1. hexagonal NiTiGe (No. 189), on the lattice of TiPdGe: DFT (PBEsol) DOS near EF (about ±0.2 eV) 0.701 states/eV per atom
2. cubic InPd₃ (No. 221), +2% uniaxial strain along [001]: optB88-vdW (remark: without LO-TO splitting) highest Γ-point phonon frequency 193 cm⁻¹
3. ZnTl2Se4 (P-42m): DFT (PBEsol) (remark: without LO-TO splitting) highest Γ-point phonon frequency 205 cm⁻¹
4. Cd4Zn3S7 (R3m): Stillinger-Weber (force field) lowest zone-center optical phonon frequency (negative if imaginary) 36.27 cm⁻¹
5. Mg4SSe3 (Cm): DFT (r2SCAN) volume 25.3 Å³/atom
6. CsRbGeF4Br2 (I-4m2): SevenNet-0 (machine-learned potential) volume 27.9 Å³/atom
7. D019 WCo3 (P63/mmc), +3% biaxial strain in the (10-10) plane: EAM (force field) (remark: without LO-TO splitting) highest Γ-point phonon frequency 308 cm⁻¹
8. tetragonal RuMo₂Ti (No. 139), on the lattice of TiTa2Ru: hybrid DFT (HSE06) DOS near EF (about ±0.2 eV) 0.350 states/eV per atom
9. InGa2BP4 (R3m), +1% biaxial strain in the (0001) plane, other dimensions held: GW (G₀W₀@HSE06) theoretical VBM–CBM gap 1.05 eV
10. rhombohedral BiZr₂Sb (No. 160), -2.25% uniaxial strain along [0001]: hybrid DFT (HSE06) theoretical VBM–CBM gap 0.00 eV
11. Ba4Ge3O10 (I4/mmm), +1.5% uniaxial strain along [110]: optPBE-vdW elastic strain energy 1.941 meV per atom, uniaxial stress (tension positive) 3.227 GPa
12. monoclinic As₄S₅ (No. 11): HSE06+D3(BJ) theoretical minimum vertical band gap 2.742 eV
13. rhombohedral Fe₂LaGe (No. 166): hybrid DFT (HSE06) DOS near EF (about ±0.4 eV) 0.544 states/eV per atom, degree of spin polarisation around EF -46.26 %, max. atomic spin moment ms 2.873 Bohr magnetons
14. Si3H12GaN (R3m): r²SCAN+D3(BJ) theoretical minimum vertical band gap 4.840 eV
15. CaAg2 (Imma), -1.5% biaxial strain in the (010) plane: hybrid DFT (HSE06) volume 23.5 Å³/atom; vs expt.: unstrained CaAg2 (Imma): volume = 23.05 Å³/atom (diffraction)
16. cubic NbBa₂LiO₆ (No. 225): DFT (PBEsol) longitudinal wave velocity of the polycrystalline aggregate 4.687 km/s, polycrystalline shear wave velocity 2.294 km/s, ΘD (elastic) 321.9 K